Formula & Space group & System & Theory & Remark & Result & experiment \\
\hline
BiIn$_{3}$Se$_{2}$Te$_{4}$ & Imm2, orthorhombic & - & r2SCAN & - & theoretical bandgap 0.00 eV & - \\
CsGaBrF$_{2}$ & Imm2, orthorhombic & - & PBE & - & m$_{e}$* 0.91 m0 & - \\
W$_{2}$MoS$_{3}$Se$_{3}$ & - & two-dimensional structure, uniaxially strained in-plane by +1.2%, normal to a shortest lattice vector & GFN1-xTB (tight binding) & - & strain-induced change in total energy 1.322 meV atom⁻¹; uniaxial stress (tension positive) 1.130 N/m & - \\
hexagonal BaTiO3 & P63/mmc & - & PET-OMat-S (machine-learned potential) & without LO-TO splitting & highest-frequency Γ mode without LO–TO splitting 740 1/cm & BaTiO3 (P4mm): highest zone-centre phonon = 519 cm⁻¹ (polycrystal, Raman) \\
YMn3V3Ge6 & P6mm & on the lattice of YMn3Nb3Ge6 & AM05 & - & theoretical bandgap 0.00 eV & - \\
ordered In$_{0.5}$Al$_{0.5}$P$_{0.75}$Sb$_{0.25}$ & Amm2, orthorhombic & Ima2 ordering & PET-MAD-S 1.6+D3(BJ) (machine-learned potential) & - & longitudinal sound speed in the polycrystalline material 5.093 km/s; transverse wave speed c$_{T}$ in a polycrystalline solid 2.757 km/s; Debye temperature from elastic constants 314.4 K & - \\
Ba2SrTi3O9 & Amm2 & -1.5% biaxial strain in the (001) plane, other dimensions held & PBE & - & m$_{e}$* 0.57 m0 & - \\
CaCu5-type LaNi5 & P6/mmm & +1.6% biaxial strain in the (0001) plane & PBEsol & - & magnetization M 0.22 μ_B/atom & - \\